First-principles data

[HSE06] RbCaSbI6 [P312], +1.5% biaxial strain in the (0001) plane: atomic volume = 50.1 Å³/atom
[BEEF-vdW] CaCo2Si2 [I4/mmm], +1.2% biaxial strain in the (001) plane: atomic volume = 15.3 Å³/atom
[PET-OMat-S (machine-learned potential)] ZnInAlS4 [I-4], +3% biaxial strain in the (100) plane: atomic volume = 24.0 Å³/atom
[LDA] rock-salt BaO [Fm-3m]: atomic volume = 20.1 Å³/atom
[HSE06] K2BaTa2O7 [I4/mmm], at 8 GPa: atomic volume = 13.8 Å³/atom
[r2SCAN+SOC] Ir2ZnZr [I4/mmm]: atomic volume = 15.7 Å³/atom
[HSE06] NaNbS3 [R-3]: atomic volume = 22.9 Å³/atom
[AM05] ReRh2 [Cmcm]: atomic volume = 13.7 Å³/atom
[r2SCAN+SOC] CdGa4Bi4Se [R3m]: atomic volume = 31.7 Å³/atom
[rigid-ion Morse (force field)] NiGeO3 [R3c] (remark: not the ground state): atomic volume = 9.5 Å³/atom
[r2SCAN] Fe6AlGe [P4/mmm]: atomic volume = 12.2 Å³/atom
[PBEsol] Ti2Cd [I4/mmm]: atomic volume = 17.6 Å³/atom [measured: volume 18.36 Å³/atom (diffraction)]
[PET-OMat-S (machine-learned potential)] Mn2RuAl2Ga [I4mm]: atomic volume = 13.4 Å³/atom
[optB86b-vdW] tetragonal PdO [P42/mmc], +1% uniaxial strain along [001]: atomic volume = 12.6 Å³/atom [measured: unstrained PdO (P42/mmc): volume 12.23 Å³/atom (diffraction)]
[r2SCAN+SOC] Cs4Sr4AsPBi2 [I4mm]: atomic volume = 45.3 Å³/atom
[HISS] LiHg2TlS4 [I-42m]: atomic volume = 24.3 Å³/atom
[PBEsol] K2MgTe2 [Ibam]: atomic volume = 36.8 Å³/atom
[HSE06] SiSn [P-6m2], at 1 GPa: atomic volume = 26.6 Å³/atom
[SCAN] ZrNbB4 [Pmmm], 1 + 1 superlattice: atomic volume = 9.7 Å³/atom
[HSE06] Ga5Al2As4Sb3 [R3m], -1% biaxial strain in the (10-10) plane: atomic volume = 25.1 Å³/atom
[r2SCAN] V2Al [I4/mmm]: atomic volume = 14.0 Å³/atom
[LDA] Hf2ZrTi3N6 [C2/m]: atomic volume = 10.2 Å³/atom
[SevenNet-0 (machine-learned potential)] ScBiS2 [C2/c]: atomic volume = 24.2 Å³/atom
[LDA] Ta4AlGe [I422]: atomic volume = 16.2 Å³/atom
[SOGGA] In3AlP2As2 [Pmm2]: atomic volume = 25.1 Å³/atom
[TPSS] PbSn [R-3m]: atomic volume = 39.6 Å³/atom
[HSE06] NbIrAgAl [F-43m]: atomic volume = 15.8 Å³/atom
[r2SCAN] Ag2HgGeTe4 [I-4], +0.75% biaxial strain in the (001) plane: atomic volume = 32.5 Å³/atom
[PET-OMAD-S (machine-learned potential)] BaSr2Zn3O6 [C2]: atomic volume = 15.5 Å³/atom
[WC] Si4C3Ge [P-43m], at 8 GPa: atomic volume = 12.1 Å³/atom
[r2SCAN+D4] Lu3CuO6 [P-1], +1% uniaxial strain along [100]: atomic volume = 12.1 Å³/atom
[r2SCAN] AuZnAl4 [I4_1/amd]: atomic volume = 17.6 Å³/atom